DFT results

Formula  Space group  Case  Method  Remark  Result  measured
Al3B2P5  Imm2  (100) surface, 3.6 Å film  HSE06@PBE  -  computed direct gap Eg,dir 2.612 eV  -
Ba2PbTiO6  P4mm  neutral O vacancy (6-fold site), 40-atom cell  HSE06  -  computed widest gap in the density of states around EF 2.027 eV; computed ε(lowest unoccupied) − ε(highest occupied) 2.027 eV  -
low cristobalite (silicon dioxide)  -  -  non-SCC DFTB (tight binding)  -  volume 13.5 Å³/atom  volume = 14.36 Å³/atom (301 K, diffraction)
NbCrP  Pnma, #62  -  revPBE  doubtful: the cell's symmetry or starting geometry may have kept it from a lower structure  DOS within ~0.4 eV of EF 0.771 states/eV per atom; spin polarisation of the electronic states near the Fermi level 17.82 %; largest local spin magnetic moment μ_spin 1.264 Bohr magnetons  -
ThCu₂Si₂  I4/mmm, #139  -  r²SCAN  -  DOS within ~0.2 eV of EF 0.273 states/eV per atom  -
Ge₅C₃ (010) surface  Cm, #8  slab thickness = 8.4 Å  rev-vdW-DF2  -  DOS within ~0.2 eV of EF 0.173 states/eV per atom  -
SnGeS₂ (010) surface  Cm, #8  slab thickness = 5.8 Å  r²SCAN  -  electron affinity (EA) 3.93 eV  -
TaCrN2  P3m1  -  r²SCAN  -  a 3.143 Å; c-axis lattice parameter 5.567 Å; calculated density 9.100 g/cc; mean nearest-neighbour distance 1.936 Å; mean interatomic distance between tantalum and its 4 nearest neighbouring atoms 2.083 Å  -
Mg₂CdZnS₄  Pm, #6  -  MACE-MPA-0 (machine-learned potential)  -  formation energy from the elements -1.07 eV per atom  -
ScZrCu₂  P4/mmm, #123  -  PBEsol  -  a 3.176 Å; c-axis lattice parameter 6.577 Å; calculated density 6.590 g/cc; mean nearest-neighbour distance 2.771 Å; shortest interatomic distance d_min 2.758 Å  -
1T-tantalum(IV) selenide  P3̄m1, #164  -  optB88-vdW  doubtful: it includes the strain energy of another functional's geometry  formation energy from the elements -0.81 eV per atom  -
Zr₃CN₂  P3̄m1, #164  neutral antisite N on the C sublattice (N(C)), relative to the pure elements, supercell of 24 atoms  PBE  -  defect formation energy -1.59 eV  -
Cr₂CoAl (110) surface  F4̄3m, #216  slab thickness = 8.1 Å  PBE  doubtful  mean nearest-neighbour distance 2.305 Å; height difference between the highest and lowest nuclei in the film 6.632 Å; shortest interatomic distance d_min 2.181 Å  -
TaSiC₂ (112̄0) surface  R3m, #160  slab thickness = 6.4 Å  PBE  doubtful: it includes the strain energy of another functional's geometry  specific surface energy 1.89 J/m^2  -
hexagonal close-packed zinc metal (0001) surface  -  slab thickness = 16.8 Å  PBE  -  work function Φ 4.20 eV  work function = 4.26 eV ((0001) face, photoelectric)
Cd2STe  R3m  (11-20) surface, 6.7 Å film  PBE  -  electron affinity (EA) 4.05 eV  -
Ga₃As₂Sb  Imm2, #44  -  SevenNet-0 (machine-learned potential)  -  formation energy from the elements -0.27 eV per atom  -
CsCl-type ScCu (110) surface  -  slab thickness = 9.2 Å  PBE  -  work function Φ 3.52 eV  -
carbon  -  P on a lattice site (P(C)) in a sheet, P doping level: 5.56%  PBE  -  electron affinity (EA) 4.37 eV  -
Fe₂PtNi₉ (0001) surface  P3̄m1, #164  slab thickness = 6.2 Å  PBE  -  DOS within ~0.2 eV of EF 1.273 states/eV per atom; spin polarisation of the electronic states near the Fermi level -64.64 %; largest local spin magnetic moment μ_spin 3.076 Bohr magnetons  -
1T-Li₂MnO₂ (0001) surface  -  slab thickness = 15.7 Å  PBEsol  doubtful  electron affinity (EA) 1.58 eV  -
In₂AlAs₃  I4̄m2, #119  P dopant on an As site (P(As)) (next to 2 Al and 2 In), sublattice concentration 1/15  MACE-MPA-0 (machine-learned potential)  -  ΔE_sub -0.14 eV  -
AlCu (101̄0) surface  R3̄m, #166  slab thickness = 5.6 Å  PBEsol  -  work function Φ 4.46 eV  -
Bi₂OSe₂ (100) surface  P4/nmm, #129  slab thickness = 8.1 Å  r²SCAN  -  ionization energy 5.43 eV  -